Computed values

When YNbO$_{4}$ in #141 is calculated with PBEsol, the computed E$_{g}$ (direct) is 4.070 eV. In experiments on YNbO4 (monoclinic fergusonite, C2/c), the band gap is 4.55 eV (powder, UV-vis diffuse reflectance).